Computed values

* HgZnS$_{2}$ (space group Pmc2$_{1}$): HSE06 theoretical lowest direct band-gap energy E$_{dir}$ 1.608 eV, hole eff. mass (directional harmonic avg.) 0.376 m_e
* zinc aluminum selenide (space group I$\bar{4}$2m): sX-LDA theoretical lowest direct band-gap energy E$_{dir}$ 2.679 eV [lab value: ZnAl2Se4 (I-4): band gap 3.52 eV (13 K, optical energy gap)]
* SrGaAlSe4 (space group P4/nbm), (101) surface, 4.8 Å film: HSE06 theoretical lowest direct band-gap energy E$_{dir}$ 3.516 eV
* Na2Cu2ZrS4 (space group C2/m), (010) surface, 7.4 Å film: HSE06 theoretical lowest direct band-gap energy E$_{dir}$ 2.394 eV
* BaSr$_{5}$O$_{6}$ (010) (space group C2/m), 5.5 Å thick layer: HSE06 theoretical lowest direct band-gap energy E$_{dir}$ 1.873 eV
* Cd$_{4}$HgS$_{3}$Se$_{2}$ (010) (space group R3m), 8.4 Å thick layer: PBEsol theoretical lowest direct band-gap energy E$_{dir}$ 1.310 eV
* CoAsO$_{4}$ (space group C2/m), 2D slab, layer count 2: sX-LDA theoretical lowest direct band-gap energy E$_{dir}$ 5.266 eV
* alpha-OsP4 (space group P21/c): MVS theoretical lowest direct band-gap energy E$_{dir}$ 1.427 eV [lab value: OsP4 (h, triclinic, P-1): band gap 0.6 eV (powder, 450 to 500 K, thermal gap, twice the resistivity activation energy, resistivity vs temperature)]
* RbSnCl3 (space group P21/m), (100) surface, 10.9 Å film: r²SCAN theoretical lowest direct band-gap energy E$_{dir}$ 3.759 eV
* Na$_{2}$TlAs (010) (space group P2$_{1}$/m), 9.1 Å thick layer: HSE06 theoretical lowest direct band-gap energy E$_{dir}$ 0.815 eV
* MgZnO$_{2}$ (100) (space group P4/nmm), 9.0 Å thick layer: HISS theoretical lowest direct band-gap energy E$_{dir}$ 3.214 eV [lab value: MgZnO2 (alloy, P63mc): band gap 4.5 eV (film)]
* Rb$_{2}$TeO$_{2}$F$_{4}$, (110) surface slab, thickness ≈ 10 Å, indexed as {10-10} in the underlying hexagonal cell, Cs substituted for the outermost Rb: HISS theoretical lowest direct band-gap energy E$_{dir}$ 6.085 eV